First-principles data

Crystal  Space group  Case  Method  Remark  Volume per atom [A^3/atom]  experimental value
NbCu  No. 194  -  PET-OMat-S (machine-learned potential)  -  16.7  -
ZnSe (zinc(II) selenide)  No. 156  -  SevenNet-l3i5 (machine-learned potential)  -  23.7  ZnSe (F-43m): volume 22.55 Å³/atom (diffraction)
double perovskite Ba2YBiO6  Fm-3m  -  CHGNet 0.3.0 (machine-learned potential)  -  16.6  volume 15.73 Å³/atom (diffraction)
MnO (manganese monoxide)  No. 131  -  PBE  not the ground state  11.6  MnO (Fm-3m): volume 10.98 Å³/atom (diffraction)
HfZr3Si8  Amm2  -  PBEsol  -  16.2  -
ZrSiO4  F-43m  -  rigid-ion Morse (force field)  -  24.4  ZrSiO4 (I41/amd): volume 10.86 Å³/atom (diffraction)
TaWAs2  Pmm2  -0.5% uniaxial strain along [001]  PBEsol  -  16.5  -
Ga$_{6}$P$_{4}$SbAs  No. 8  -  PET-OMAD-S+D3(BJ) (machine-learned potential)  -  21.1  -
CdI2-type hafnium disulphide  -  +2% biaxial strain in the (0001) plane  PET-OMat-S+D3(BJ) (machine-learned potential)  -  22.2  -
In$_{3}$GaSe$_{3}$S  No. 156  +2.4% biaxial strain in the (0001) plane  PET-OMat-S+D3(BJ) (machine-learned potential)  -  28.1  -
ε-Ti2N  P42/mnm  -  r²SCAN  -  12.3  volume 12.37 Å³/atom (diffraction)
Ti2SiGe  Pmmm  +0.5% biaxial strain in the (001) plane  PET-OMat-S (machine-learned potential)  -  15.5  -
HfNbNO$_{3}$  No. 4  -0.5% biaxial strain in the (001) plane  SevenNet-l3i5 (machine-learned potential)  -  11.5  -
Ba$_{2}$BiNbO$_{6}$  No. 123  -  SevenNet-0 (machine-learned potential)  -  16.3  -
InAl$_{3}$As$_{4}$  No. 215  +2.25% uniaxial strain along [001]  PET-OMAD-S (machine-learned potential)  -  24.3  -
InGaAsN  No. 24  -  PBEsol  -  18.4  -
tetragonal BiOI  P4/nmm  -  PBE+D3(BJ)  -  24.3  volume 24.16 Å³/atom (diffraction)
In$_{2}$GaAlO$_{6}$  No. 187  -  SevenNet-l3i5 (machine-learned potential)  -  11.6  -
Ce3Sn  Pm-3m  -  LDA  -  24.8  -
Zn2BiNbN4  Pm  -1.5% biaxial strain in the (010) plane  PET-OMAD-S (machine-learned potential)  -  12.8  -
SnSi$_{5}$  No. 156  -  r²SCAN  -  22.3  -
AlGaAs$_{2}$  No. 115  -0.8% biaxial strain in the (001) plane  PBEsol  -  22.6  -
Ir$_{5}$Pd$_{3}$Pb$_{2}$Ge$_{2}$  No. 25  at 4.5 GPa  PBE  -  16.2  -
InGaPAs  No. 156  +1.5% uniaxial strain along [0001]  PBEsol  -  24.2  -